DFT results

HSE06 hybrid DFT predicts that monoclinic CaMg2AsP (space group P21/m, monoclinic) has a calculated bandgap of 2.00 eV.
r2SCAN meta-GGA predicts that tetragonal Ir2ReO6 (space group P42/mnm, tetragonal) has a magnetization M of 0.00 μB/atom.
r2SCAN meta-GGA gives the (021) face of monoclinic CuP15 (space group P21/c, monoclinic) a γ_surf of 0.12 J m⁻².
r²SCAN+rVV10 predicts that Tl2CdTe4 (space group I-4) has a calculated density of 6.81 g/cm^3, an E_compound − E_competing phases of 81 meV per atom and an E_coh of 2.52 eV/atom.
r2SCAN meta-GGA gives trigonal NiPt2Al3 (space group P-3m1, trigonal) a magnetization M of 0.00 μB/atom.
r²SCAN+rVV10 predicts that triclinic Cs2HgSnSe4 (space group P-1, triclinic) has an E_f of -0.88 eV/atom.
DD-RSH-CAM with spin-orbit coupling predicts that monoclinic LuSnF7 (space group P21/c, monoclinic) has a calculated difference between the lowest direct and fundamental band gaps (E_dir − E_g) in DD-RSH-CAM of 0.00 eV.
GGA-PBEsol predicts that Be15In2Ge15N32 (space group P1) has a magnetization M of 0.00 μB/atom.
HSE06 hybrid DFT predicts that tetragonal CaAu2Te2 (space group I41/amd, tetragonal) has a calculated E_g (direct) of 1.97 eV and a calculated band gap including spin-orbit coupling of 1.55 eV.
r2SCAN meta-GGA predicts that monoclinic Sc4Ti4Nb8C12ON4 (space group Cm, monoclinic) (NSP calculation) has an E_f of -1.06 eV/atom.
r²SCAN+rVV10 predicts that tetragonal RbNaAgSbSe4 (space group I-4, tetragonal) has an E_f of -0.69 eV/atom.
r2SCAN meta-GGA predicts that tetragonal GdMg15PSe15 (space group I4mm, tetragonal) has an E_f of -1.31 eV/atom.
r2SCAN meta-GGA predicts that the (10-11) surface of Re2C (space group P63/mmc) has a γ_surf of 3.84 J m⁻².
r2SCAN meta-GGA gives tetragonal Fe10BeZn (space group P4/mmm, tetragonal) a calculated density of 7.59 g/cm^3, an E_compound − E_competing phases of 37 meV per atom, an E_coh of 4.32 eV/atom and a density of states at the Fermi energy of 0.53 per eV per atom.
GGA-PBEsol gives the (101) surface of Al3GeP2 (space group I-4m2) a γ_surf of 0.83 J m⁻².
r2SCAN meta-GGA predicts that the (123) face of tetragonal YZr2VO8 (space group I-4, tetragonal) has a γ_surf of 1.27 J m⁻².
r²SCAN+rVV10 gives Ac6Sb5F3 (space group P2/c) a calculated E_g (direct) of 0.24 eV.
r²SCAN+rVV10 predicts that hexagonal Rh2PtBi2Sb (space group P63/mmc, hexagonal) has a magnetization M of 0.00 μB/atom.
r2SCAN meta-GGA predicts that the (301) face of tetragonal K2Na13 (space group P42/mnm, tetragonal) has an electron work function of 2.54 eV.
r2SCAN meta-GGA gives the (101) face of monoclinic Sr3Al2P4 (space group C2/c, monoclinic) an ionization potential (IP) of 3.87 eV.
HSE06 hybrid DFT predicts that monoclinic ScGeTe3 (space group P21/m, monoclinic) has a calculated bandgap of 0.00 eV.
r²SCAN+rVV10 predicts that tetragonal CsIr4Ga2Ge2 (space group I4/mmm, tetragonal) has a mean atomic volume of 19.4 Å3/atom.
r2SCAN meta-GGA gives orthorhombic Ta4Rh9Pt7 (space group Pmm2, orthorhombic) an E_f of -0.60 eV/atom.
r2SCAN meta-GGA gives TaMn2Co3Sb3 (space group Imm2) a calculated density of 9.05 g/cm^3, an E_compound − E_competing phases of 7 meV per atom, an E_coh of 4.23 eV/atom and a density of states at the Fermi energy of 0.32 per eV per atom.
r2SCAN meta-GGA predicts that hexagonal Sc5Pt9Si7 (space group P-6, hexagonal) has an E_f of -1.19 eV/atom.
r2SCAN meta-GGA predicts that the (01-11) face of trigonal PrPa2O6 (space group P-3m1, trigonal) has a γ_surf of 0.89 J m⁻².
r²SCAN+U gives tetragonal BaSrCoUO6 (space group P42/n, tetragonal) a G-modulus of 49 GPa and a modulus of elasticity in tension of 129 GPa.
r2SCAN meta-GGA predicts that rhombohedral LaOF (space group R-3m, rhombohedral) has an E_f of -4.16 eV/atom. When it is measured, the formation enthalpy is -1211 kJ/mol (powder, 298 K, oxide melt drop solution calorimetry).
DFT-LDA gives tetragonal Th2Pd2Sn (space group P4/mbm, tetragonal) a G-modulus of 38 GPa and a modulus of elasticity in tension of 102 GPa.
r2SCAN meta-GGA gives orthorhombic ThFe2SiC (space group Cmcm, orthorhombic) an E_f of -0.43 eV/atom.
r²SCAN+U gives triclinic Mo3(P2O7)2 (space group P-1, triclinic) a calculated density of 3.86 g/cm^3 and an E_compound − E_competing phases of 45 meV per atom.
r2SCAN meta-GGA gives Al9O12(AsO4) (space group P3) a mean atomic volume of 10.1 Å3/atom.